Simulation summary

ZnSn₃O₄ (No. 107), sheet, 2 layers | LDA (remark: doubtful) | E_vac − E_CBM: 3.6 eV
wurtzite gallium phosphide, (101̄0) face, 10.1 Å film | PBE | E_vac − E_CBM: 3.8 eV; vs experiment: GaP (F-43m): electron affinity = 3.8 eV
aluminum phosphide, sheet | HSE06@PBE | E_vac − E_CBM: 2.6 eV
Pt₂PBr (No. 160), sheet, 2 layers | PBE+rVV10L (remark: doubtful) | E_vac − E_CBM: 5.4 eV
CaHfNP (No. 160), (112̄0) face, 5.3 Å film | PBE | E_vac − E_CBM: 2.8 eV
rutile GeO2 (P42/mnm), (110) surface, 12.5 Å film | r2SCAN | E_vac − E_CBM: 6.0 eV
α-quartz SiO2 (P3221), (0001) surface, 10.9 Å film | r²SCAN+D3(BJ) | E_vac − E_CBM: 4.2 eV; vs experiment: SiO2 (amorphous): electron affinity = 0.9 eV (300 K, approximate)
HAlO₂, sheet | HSE06 | E_vac − E_CBM: 1.2 eV
Cd3SSeTe (Imm2), (100) surface, 4.4 Å film | PBE0@PBE | E_vac − E_CBM: 3.2 eV
GaAlO₃ (No. 161), (112̄0) face, 7.3 Å film | HSE06@PBE | E_vac − E_CBM: 4.4 eV
Te2GeO6 (P21/c), (010) surface, 10.3 Å film | HSE06@PBE | E_vac − E_CBM: 3.9 eV
ordered GaP₀.₅As₀.₅ (No. 31), (100) face, 5.9 Å film | PBE | E_vac − E_CBM: 4.5 eV
titanium dioxide-B, (100) face, 11.8 Å film | vdW-DF-cx | E_vac − E_CBM: 4.7 eV; vs experiment: TiO2 (phase not stated): electron affinity = 4.1 eV (from conduction band minimum versus vacuum)
rhombohedral Sb2Se3 (R-3m), sheet, 1 layer | r²SCAN+rVV10 | E_vac − E_CBM: 4.8 eV; vs experiment: Sb2Se3 (Pnma): electron affinity = 4.15 eV
BiSbSe₂I₂ (No. 26), sheet, 1 layer | PBE | E_vac − E_CBM: 4.5 eV
Ga₂AlAs₂Sb (No. 44), (010) face, 10.3 Å film | HSEsol | E_vac − E_CBM: 4.1 eV